We ran r2SCAN+rVV10 on ThSb2Te [Cmcm] and found that its heat of formation is -0.86 eV per atom.
When Si: silicon with 1 B and 1 H added, and 3 Si removed, structure f21fdb is calculated with DFT-r2SCAN, the E − E_initial is -0.58 eV.
We ran DFT-r2SCAN on BaNiSi3O9 [P-6c2] and found that its calculated direct band gap is 1.68 eV.
When the (112) surface of ZrCuGe2 [P4/nmm] is calculated with DFT-r2SCAN (remark: on (112), nearest to Cu and Zr), the dissociation barrier of adsorbed NH3 (r2SCAN) is 0.97 eV, the DFT-r2SCAN transition-state energy for bond cleavage in NH3 is -0.33 eV and the final-state energy for NH3 dissociation onto adjacent sites (r2SCAN) is -1.41 eV.
When Al2CdSe4 [I-42m] is calculated with HSE06+D3, the calculated direct band gap is 2.88 eV, the volumetric mass density is 4.69 g/cc and the energy relative to competing phases is 21 meV per atom. Experiment gives Al2CdSe4 (I-4) a band gap of 3.08 eV (13 K, optical energy gap). Experiment gives Al2CdSe4 (defect chalcopyrite, I-4) a density of 4.54 g/cm³.
We ran learned potential, on a structure that it relaxed and DFT didn't on a (310)-oriented Ni7Sb2 surface [C2/m] and found that its E_ads(C) (MLIP relaxation and energy) is 1.99 eV, its E_ads(O) (MLIP relaxation and energy) is 0.21 eV and its E_ads(C) − E_ads(O) (MLIP relaxation and energies) is 1.77 eV.
When ZrBiLiF8 [I-4] is calculated with BEEF-vdW, the volumetric mass density is 4.95 g/cc.
When ScOs (B2) at Os richness 0.2 is calculated with PBE (five facets), the percentage of {100} facets is 100 %, the average work function Φ_avg is 2.84 eV and the average surface stress is -0.195 N/m.
When vacancy-ordered double perovskite SnCs2Br6 is calculated with r2SCAN+rVV10, the net magnetization is 0.00 μ_B/atom.
When TlSbF8 [Cmmm] is calculated with optB86b-vdW, the cell volume per atom is 14.8 Å3/atom.
When NbBa2CsO5 [I4/mcm] is calculated with DFT-r2SCAN, the heat of formation is -2.77 eV per atom.
When P-doped ZnTe (10^17 cm⁻³) grown at 900 °C with an anion share of 0.4 is calculated with HSE (33% exchange) defect energies with mass action (remark: in holes, at the solubility limit), the log10 of the doping limit in cm⁻³ is 19.21.